{"formula": "V4Cd2C3", "sg": "R-3m, #166", "case": "without spin polarization", "xc": "r²SCAN", "calculated density [g/cm³]": 7.17, "crystal binding energy relative to isolated atoms [eV atom⁻¹]": 5.28, "N(EF) [per eV per atom]": 0.55}
{"formula": "Pb17BiTi6O36", "sg": "Pm, #6", "xc": "r2SCAN+rVV10", "total magnetic moment per atom [Bohr magnetons per atom]": 0.00}
{"formula": "NaMg8Hg22RuSe32", "sg": "Cmm2, #35", "xc": "r2SCAN+rVV10", "remark": "the magnetic order is undecided", "largest local moment [Bohr magnetons]": 0.56, "magnetization [T]": 0.01, "energy gain of the FM state over the most stable alternative spin configuration [meV per magnetic atom]": 3}
{"formula": "Mg2CdS3", "sg": "Fdd2, #43", "xc": "r²SCAN", "volume per atom [Å3/atom]": 23.5}
{"formula": "FeSi23O47F", "sg": "P1", "xc": "r²SCAN", "K0 [GPa]": 36}
{"formula": "Nb3S4", "sg": "Pnnm, #58", "case": "(011) surface", "xc": "r2SCAN+rVV10", "surface energy σ [J/m2]": 1.56}
{"formula": "SrIrAs", "sg": "P2_13, #198", "xc": "r²SCAN", "shear modulus [GPa]": 25, "modulus of elasticity [GPa]": 70}
{"formula": "Ni2Cu2Zn3Ge", "sg": "Pn-3m, #224", "xc": "r2SCAN+rVV10", "calculated density [g/cm³]": 8.87, "energy above the lowest-energy combination of other phases [meV per atom]": 51, "crystal binding energy relative to isolated atoms [eV atom⁻¹]": 3.54, "N(EF) [per eV per atom]": 0.31}
{"formula": "SnS", "sg": "R-3m, #166", "xc": "HSE06+D3", "calculated VBM–CBM gap [eV]": 0.55, "measured": "SnS (orthorhombic (GeS-type, Pnma)): band gap 1.16 eV (single crystal, 20 K, x-polarised optical absorption)"}
{"formula": "K4Li3Tl2Ga3F18", "sg": "R-3m, #166", "case": "(01-12) surface", "xc": "r²SCAN", "surface energy σ [J/m2]": 0.47}
{"formula": "SrLaHfTaO7", "sg": "Imma, #74", "case": "(010) surface", "xc": "r²SCAN", "IP [eV]": 5.38}
{"formula": "LaAlTeO6", "sg": "P-31c, #163", "xc": "r²SCAN", "shear modulus [GPa]": 66, "modulus of elasticity [GPa]": 173}
{"formula": "Sr2ZrGeO6", "sg": "Ima2", "xc": "r²SCAN", "calculated density [g/cm³]": 5.52, "energy above the lowest-energy combination of other phases [meV per atom]": 67, "crystal binding energy relative to isolated atoms [eV atom⁻¹]": 6.01}
{"formula": "CoNiAs2", "sg": "Pmma, #51", "xc": "r²SCAN", "calculated density [g/cm³]": 8.04, "energy above the lowest-energy combination of other phases [meV per atom]": 40, "crystal binding energy relative to isolated atoms [eV atom⁻¹]": 4.01, "N(EF) [per eV per atom]": 0.51}
{"formula": "CaPbMgTe3", "sg": "P3m1, #156", "xc": "r2SCAN+rVV10", "volume per atom [Å3/atom]": 30.8}
{"formula": "Cs2UO4", "sg": "I4/mmm, #139", "xc": "r²SCAN", "total magnetic moment per atom [Bohr magnetons per atom]": 0.00}